Simulation summary

crystal; space group; case; theory; remark; electron affinity [eV]; experiment
InI; Cmcm; (010) surface, 12.4 Å film; SCAN; -; 3.03; -
ilmenite magnesium metastannate(0001); -; film 18.6 angstroms in thickness; DFT (r2SCAN); -; 2.57; -
Al2CS(11-20); P3m1; film 5.2 angstroms in thickness; DFT (PBE); -; 3.70; -
rock-salt CaSe; Fm-3m; (110) surface, 10.4 Å film; MS2; -; 2.28; CaSe (Fm-3m): electron affinity 2.32 eV (temperature dependence of conductivity and thermionic emission)
ordered Sn0.5Ge0.5O2(100); P-421m; film 9.2 angstroms in thickness; PBE+D3(BJ); -; 6.65; -
MoSTe; R3m; freestanding sheet, 2 layers thick; DFT-LDA; doubtful; 3.69; -
chalcopyrite silver thioaluminate(110); I-42d; film 9.9 angstroms in thickness; DFT (r2SCAN); -; 3.80; -
HfSSe; Cm; freestanding sheet, 2 layers thick; PBE0@PBE; -; 4.38; -
ordered Zr0.5Ti0.5O2(001); C2/m; film 6.5 angstroms in thickness; AM05; -; 4.56; -
vacancy-ordered double perovskite cesium chlorostannate(111); -; film 18.6 angstroms in thickness; HSE06@PBE; -; 3.84; -
stannic sulfide; -; V_Sn⁰ in a sheet, periodic cell with 36 atoms; HSE06@PBE; -; 4.94; -
orthorhombic GeS; Pnma; sheet, 1 layer; PBE0@PBE; -; 2.71; GeS (Pnma): electron affinity 4.11 eV (photoemission ionisation energy minus band gap)
SnGeSi(11-20); P3m1; 8.3 Å layer with hydrogen surface passivation; vdW-DF-cx; -; 3.36; -
In3Al3SbP2As3; P31m; (10-10) surface, 12.4 Å film; DFT (PBE); -; 3.81; -
zinc monoxide(10-10); -; film 11.2 angstroms in thickness; DFT (PBEsol); -; 5.00; electron affinity 4.6 eV (single crystal, (10-10) face, sputtered and annealed, extrapolated to time zero after annealing, ARUPS)
AlVC2(10-10); P63mc; film 5.7 angstroms in thickness; DFT (PBEsol); -; 4.85; -